{"formula": "tetragonal ordered Sn0.25Ge0.75", "sg": "P-4m2", "xc": "DFT (LDA)", "remark": "without LO-TO splitting", "ω_max(Γ) [1/cm]": 263}
{"formula": "cubic BaNbO3", "case": "under uniaxial strain of +1.5% in the [110] direction", "xc": "DFT-PBEsol", "electronic DOS in a window of about ±0.2 eV centered on the Fermi energy [states/eV per atom]": 0.255}
{"formula": "Ni3Cu5", "sg": "P2/m", "case": "+0.75% biaxial strain in the (010) plane", "xc": "DFT-PBE", "maximum first-shell bond length around nickel [angstrom]": 2.575, "εzz (z normal to the (010) plane) [%]": -0.645}
{"formula": "Ti2NbWCo8", "sg": "Pmm2", "xc": "DFT-PBEsol", "electronic DOS in a window of about ±0.4 eV centered on the Fermi energy [states/eV per atom]": 1.481, "spin polarisation near the Fermi level [%]": -7.75, "max. atomic spin moment ms [μB]": 0.305}
{"formula": "hexagonal indium monosulfide", "sg": "P63/mmc", "xc": "PET-OMAD-S+D3(BJ) (machine-learned potential)", "volume per atom [Å³ per atom]": 24.7, "experiment": "InS (Pnnm): volume = 23.29 Å³/atom (diffraction)"}
{"formula": "tetragonal Ca2CoVO6", "sg": "P4/mmm", "xc": "DFT-PBEsol", "remark": "doubtful", "max. atomic spin moment ms [μB]": 1.421}
{"formula": "monoclinic NiAl2", "sg": "P21/m", "case": "sheared by +2.25% between the [100] and [010] axes", "xc": "revPBE", "electronic DOS in a window of about ±0.2 eV centered on the Fermi energy [states/eV per atom]": 0.465, "energy relative to the unstrained structure [meV/atom]": 0.674, "tangential stress [GPa]": 0.680}
{"formula": "W2MoS6", "case": "two-dimensional crystal, uniaxial ΔL/L0 = +1.6% along the in-plane direction orthogonal to a shortest lattice vector", "xc": "GFN1-xTB (tight binding)", "energy relative to the unstrained structure [meV/atom]": 2.317, "uniaxial stress (tension positive) [N/m]": 1.511}
{"formula": "Ba3HfF10", "sg": "Pmmm", "case": "on the lattice of Pb3HfF10", "xc": "BLYP", "remark": "doubtful", "average electron effective mass [m0]": 8.24}
{"formula": "Sn2CdZnO4", "sg": "P4/mmm", "xc": "AM05", "lowest ω_opt(Γ) (< 0 if imaginary) [1/cm]": -256.8}
{"formula": "rhombohedral AgIn2", "sg": "R3m", "case": "at a pressure of 0.5 GPa", "xc": "DFT-PBE", "volume change [%]": -1.150}
{"formula": "TlLiTi4O8", "sg": "F-43m", "xc": "DFT (r2SCAN)", "calculated band-gap energy [eV]": 0.00}
{"formula": "Hf3S4Se2", "case": "two-dimensional crystal, biaxial strain ε∥ = +0.75%", "xc": "DFT (r2SCAN)", "remark": "doubtful", "electron affinity χ [eV]": 4.90}
{"formula": "zinc blende Si0.5Sn0.5", "xc": "PET-MAD-S 1.6 (machine-learned potential)", "ΔE relative to P-3m1 [meV/atom]": -92.80}
{"formula": "alpha-cristobalite SiO2", "sg": "P41212", "xc": "DFT (r2SCAN)", "volume per atom [Å³ per atom]": 14.3, "experiment": "volume = 14.11 Å³/atom (10 K, diffraction)"}
{"formula": "Cd4ZnSe5", "sg": "I-4m2", "case": "+1.6% uniaxial strain along [001]", "xc": "mBJ", "average electron effective mass [m0]": 0.17}
{"formula": "Ge3S2Te3Se", "case": "two-dimensional crystal", "xc": "PW91", "remark": "doubtful", "work function [eV]": 5.08}
{"formula": "trigonal GeTiO4", "sg": "P312", "case": "fixed GeSiO4 cell", "xc": "DFT-PBEsol", "mh* (harmonic average over directions) [m0]": 2.478}
{"formula": "cubic Ti4Co7Al6", "sg": "Im-3m", "xc": "DFT-PBEsol", "electronic DOS in a window of about ±0.4 eV centered on the Fermi energy [states/eV per atom]": 0.971, "max. atomic spin moment ms [μB]": 0.450}
{"formula": "Hf2TiS6", "case": "two-dimensional crystal, biaxial strain ε∥ = +0.75%", "xc": "DFT-PBEsol", "calculated band-gap energy [eV]": 0.58}
{"formula": "simple cubic germanium", "xc": "GFN1-xTB (tight binding)", "bulk modulus B0 [GPa]": 100, "experiment": "Ge (diamond, Fd-3m): bulk modulus = 76 GPa"}
{"formula": "orthorhombic barium titanate", "sg": "Amm2", "xc": "DFT-PBEsol", "volume per atom [Å³ per atom]": 12.7, "experiment": "volume = 12.87 Å³/atom (diffraction)"}
{"formula": "orthorhombic ScZrTaV", "sg": "Pmm2", "xc": "DFT-PBEsol", "maximum first-shell bond length around vanadium [angstrom]": 3.360}
{"formula": "tetragonal gold(I) bromide", "sg": "I41/amd", "case": "at a pressure of 6 GPa", "xc": "PBE+D3", "mh* (harmonic average over directions) [m0]": 0.265}